Computed values

| Crystal | Space group | System | experiment | Method | Calculated electronic band gap [eV] |
|---|---|---|---|---|---|
| YTaO4 | #13 | at the lattice parameters of TiTaO4 | YTaO4 (P2/c): optical gap = 5.1 eV (at an unstated temperature, from absorption and luminescence, on a powder) | HSE06 | 5.5 |